MoP [P6₃/mmc, No. 194] (+3% (101̄0) biaxial strain) was studied in DFT (PBEsol), where its average volume per atom equals 15 Å³ per atom. In the lab, unstrained MoP (P-6m2) shows a volume of 14.35 Å³/atom (diffraction). Within DFT (r2SCAN), Ca₃GeS [Pnma, No. 62] is found to have an electron effective mass m* of 0.99 m_0. ordered AlSe₀.₅S₀.₅ [P6̄m2, No. 187] was studied in PBE+D3(BJ), where its average volume per atom equals 23 Å³ per atom. Within DFT (r2SCAN), ordered Sn₀.₅Ge₀.₅C₂ [P3m1, No. 156] is found to have a formation enthalpy of 1.1 eV per atom. Within DFT (PBEsol), AlTaO₄ [Cmmm, No. 65] (remark: without LO-TO splitting) is found to have a highest Γ-point phonon frequency of 841 cm⁻¹. Within DFT (r2SCAN), ordered Sn₀.₂₅Si₀.₇₅C [Cm, No. 8] is found to have an electron effective mass m* of 0.36 m_0. TbFe₄Al₂ [P4₂/mnm, No. 136] was studied in DFT (PBE), where its average volume per atom equals 15 Å³ per atom. HgBe₃S₂Se₂ [Pmm2, No. 25] (-1% (010) biaxial strain) was studied in DFT (PBEsol), where its electron effective mass m* equals 0.26 m_0. Within GFN1-xTB (tight binding), SnSiGe2 [P-4m2] (+1.2% uniaxial strain along [001]) (remark: without LO-TO splitting) is found to have a highest Γ-point phonon frequency of 328 cm⁻¹. Within HSE06@PBE, GeSe₂ [Ibam, No. 72] (cell parameters taken from SiSe₂) is found to have a calculated Eg of 1.6 eV. Experimentally, unstrained GeSe2 (amorphous) has an optical gap of 2.2 eV (optical absorption). Within DFT (PBE), Ti6GaPb [P-6m2] (+3% uniaxial strain along [11-20], other dimensions held) is found to have an average distance from each atom to its closest neighbor of 2.892 angstrom, a shortest Pb–neighbor distance in the first coordination shell of 2.936 angstrom and a longest Pb bond length in the first coordination shell of 3.016 angstrom. Within DFT (r2SCAN), Cr₃CuN [P4̄m2, No. 115] (cell parameters taken from Cr₃AgN) is found to have a net spin moment of 0.0 Bohr magnetons per atom.